Calculated properties

| crystal | space group | theory | atomic volume [Å³ per atom] | experiment |
|---|---|---|---|---|
| orthorhombic SrAcRh | Pnma | r²SCAN | 31.5 | - |
| triclinic FeSe$_{2}$ | P1 | r²SCAN | 23.7 | FeSe2 (Pnnm): volume = 16.51 Å³/atom (148 K, diffraction) |
| tetragonal CaCu$_{2}$O$_{4}$ | I4$_{1}$/a | r2SCAN+U | 10.9 | - |
| tetragonal Pb$_{2}$BrClF$_{2}$ | P4mm | r2SCAN+rVV10 | 21.0 | - |
| rhombohedral GdAg$_{3}$Te$_{3}$ | R$\bar{3}$ | r2SCAN+rVV10 | 27.3 | - |
| orthorhombic PtSiSb | Pbca | r2SCAN+rVV10 | 19.3 | volume = 18.99 Å³/atom (diffraction) |
| trigonal Co$_{2}$PtTe$_{6}$ | P$\bar{3}$1m | GGA-PBEsol | 22.6 | - |
| orthorhombic Mg$_{5}$Se$_{4}$S | Cmc2$_{1}$ | HSE | 25.6 | - |
| tetragonal Mg$_{4}$HgS$_{5}$ | I$\bar{4}$ | HSE | 23.3 | - |
| orthorhombic SrGa$_{2}$Se$_{4}$ | Cccm | r²SCAN | 27.2 | - |
| monoclinic KCrUO$_{6}$(NO$_{3}$) | P2$_{1}$/c | r²SCAN | 16.3 | - |
| tetragonal ScCo$_{2}$Ni$_{2}$InSn$_{2}$ | P$\bar{4}$m2 | r²SCAN | 15.3 | - |
| trigonal Tl$_{2}$SnAs$_{2}$S$_{6}$ | P$\bar{3}$ | r2SCAN+rVV10 | 25.2 | volume = 25.17 Å³/atom (diffraction) |
| Th3AsN3 | R-3 | HSE | 21.6 | - |
| hexagonal In$_{2}$Bi | P6$_{3}$/mmc | LDA | 26.9 | - |
| orthorhombic Ag$_{2}$SiO$_{3}$ | P2$_{1}$2$_{1}$2$_{1}$ | r²SCAN | 13.4 | volume = 13.35 Å³/atom (diffraction) |